Calculated properties

| Formula | Symmetry | Case | expt. | Functional | Theoretical E_g [eV] |
|---|---|---|---|---|---|
| WS₃ | P4/ncc | isolated sheet, 2L | - | GLLB-SC | 1.67 |
| InGaAlAs₃ | P3m1 | (112̄0) surface plane, thickness t = 8.2 Å | - | LAK | 1.54 |
| GeCSn₁₄ | F4̄3m | - | - | DFT (LDA) | 0.00 |
| MgZnTeSe | R3m | - | - | PW91 | 0.50 |
| InF₃ | R3̄c | - | band gap = 8.2 eV | PW91 | 4.10 |
| Hf3ZrO8 | I-42m | - | - | HSE06@PBE | 6.43 |
| B₂NP | R3m | (112̄0) surface plane, thickness t = 5.8 Å | - | rSCAN | 1.45 |
| α-GeS | - | isolated sheet, number of layers: 1 | GeS (Pnma): band gap = 1.6 eV (nanostructure, 60 layers, absorption edge) | TPSS | 1.69 |
| CdZnTeSe | R3m | - | - | DFT (r2SCAN) | 0.48 |
| InAl4GaN6 | Cm | - | - | DFT-PBE | 2.30 |
| SnGeSi₄O₁₂ | C2 | - | - | rSCAN | 4.42 |
| LiIn | Pm3̄m | - | - | DFT-PBEsol | 0.00 |